We ran SevenNet-l3i5 (machine-learned potential) on BaNpO₃ (space group Pm3̄m, #221) and found that its volume is 17.4 Å³/atom. When Zr₅Mo₂ (space group I4/mmm, #139) is calculated with PET-OMat-S (machine-learned potential), the volume is 20.8 Å³/atom. We ran GGA-PBEsol on Ta₂MoRe (space group Fm3̄m, #225) and found that its bulk modulus is 279 GPa. When Sn₉Si₂C (space group P3m1, #156) is calculated with MACE-MPA-0 (machine-learned potential), the shear modulus (Hill average) is 16.06 GPa, the Young's modulus (Hill average) is 43.15 GPa, the elastic constant C11 is 64.26 GPa, the elastic constant C12 is 36.10 GPa, the elastic constant C13 is 32.56 GPa and the elastic constant C33 is 85.02 GPa. We ran PET-OMAD-S (machine-learned potential) on In₅As₃S₃ (space group Pmm2, #25) and found that its formation energy is -0.33 eV/atom. We ran HSE06 on ZnAuAg₃ (space group Cm, #8) (remark: doubtful: it includes the strain energy of another functional's geometry) and found that its formation energy is -0.06 eV/atom. We ran r²SCAN on Hf₂W₂N₃ (space group Imm2, #44) (-3% biaxial strain parallel to (010)) and found that its strain normal to the (010) plane is 1.483 %. We ran PBEsol+SOC on Hf₂CoIn (space group P4/mmm, #123) (ferromagnetic (110) planes stacked antiferromagnetically) and found that its magnetic moment is 0.00 μB/atom. When Ca5Au4Ga (space group P4/mmm) is calculated with r²SCAN, the formation energy is -0.75 eV/atom. When Ta5NbMo6 (space group Immm) (-3% biaxial strain in the (100) plane) is calculated with r²SCAN, the lattice constant a is 4.714 Å, the lattice constant b is 6.248 Å, the lattice constant c is 13.23 Å, the density is 13.41 g/cm³, the mean distance to the nearest neighbour is 2.699 Å and the shortest distance from Mo to its first shell of neighbours is 2.696 Å. We ran SevenNet-0 (machine-learned potential) on Fe₂CoNi (space group P4/mmm, #123) (remark: without LO-TO splitting) and found that its highest zone-center phonon is 268 cm-1. When Ti2NbGa2 (space group P4/mbm) is calculated with PET-OMat-S (machine-learned potential), the bulk modulus is 130 GPa. We ran LDA on Sc2PdSb3 (space group P-4m2) (+1.5% biaxial strain in the (001) plane) and found that its calculated band gap is 0.00 eV. We ran r²SCAN on ZnGaAlS₄ (space group I4̄, #82) (0.5 GPa) and found that its change in volume is -0.963 %. When Cr3Sn (space group Pm-3n) is calculated with HSE06, the density of states within about 0.2 eV of the Fermi level is 0.470 states/eV per atom. When Nb₃Co₃Pt₂ (space group Pmm2, #25) (at the lattice parameters of Mo₃Co₃Pt₂) is calculated with GGA-PBEsol, the density of states within about 0.2 eV of the Fermi level is 0.952 states/eV per atom, the spin polarisation near the Fermi level is -22.31 % and the largest spin moment on one atom is 1.372 μB. Experiment gives unstrained ZrSe3 (ZrSe3 type, P21/m) an optical gap of 1.25 eV. We ran vdW-DF-C09 on ZrSe3 (space group P21/m) (+3% biaxial strain in the (001) plane) and found that its calculated band gap is 0.36 eV. When InSb (F-43m) is measured, the formation enthalpy is -30.5 kJ/mol. When InSb (space group C2/m, #12) is calculated with RPA@r²SCAN, the formation energy is 0.11 eV/atom. We ran HSE06 on CsHgZnSe₂ (space group Cmme, #67) and found that its density of states within about 0.2 eV of the Fermi level is 0.565 states/eV per atom. We ran r²SCAN+D3(BJ)-ATM on Li₂SnF₆ (space group P321, #150) (+2% biaxial strain parallel to (101̄0)) and found that its calculated smallest direct gap is 6.435 eV. When TaRu₃O₈ (space group R3̄, #148) is calculated with HSE06, the density of states within about 0.4 eV of the Fermi level is 0.373 states/eV per atom. We ran optB86b-vdW on MnCo5Ga4 (space group P4/mmm) (remark: doubtful: it includes the strain energy of another functional's geometry) and found that its formation energy is -0.25 eV/atom. When LiNCO (space group R3̄, #148) is calculated with rev-vdW-DF2, the hole mass (harmonic mean over directions) is 3.004 m_e. We ran MACE-MPA-0 (machine-learned potential) on Al₄SbSe₃ (space group I4/mmm, #139) and found that its lowest optical phonon at the zone centre (negative if imaginary) is 38.17 cm⁻¹.